Computed values

crystal; space group; measured; theory; remark; mean atomic volume [Å^3/atom]
monoclinic AgAuTe4; P2/c, No. 13; volume 27.81 Å³/atom (diffraction); LAK; -; 33
orthorhombic NaSc(SeO3)2; Pnma, No. 62; volume 14.24 Å³/atom (298 K, diffraction); rVV10; -; 15
δ-NaAsSe2; -; volume 26.13 Å³/atom (diffraction); BLYP; -; 31
A15 triniobium aluminide; Pm-3n, No. 223; -; PBE+D3; -; 17
yttrium iron garnet (YIG); -; volume 11.79 Å³/atom (diffraction); r²SCAN; -; 12
hexagonal Mo5Ge3; P63/mcm, No. 193; -; MS2; -; 15
Na3VB6O13; P212121; volume 10.77 Å³/atom (273 K, diffraction); vdW-DF2; -; 11
α-cobalt diiodide; P-3m1, No. 164; -; HSE06+D3; D3 may have made this false; 30
orthorhombic CsSmGeSe4; P212121, No. 19; volume 31.04 Å³/atom (298 K, diffraction); rVV10; -; 32
trigonal rubidium hexafluorozirconate (Rb2ZrF6); P-3m1, No. 164; volume 17.60 Å³/atom (diffraction); rVV10; -; 17
γ-titanium aluminide; P4/mmm, No. 123; -; optB88-vdW; -; 16
cubic dipotassium sulfide (K2S); Fm-3m, No. 225; volume 33.65 Å³/atom (diffraction); PBE+D3; -; 33